Computed values

With MACE-MPA-0 (machine-learned potential), we obtain for half-Heusler ScAuSn a volume per atom of 23.2 Å³ per atom. Experimentally, it has a volume of 22.04 Å³/atom (diffraction).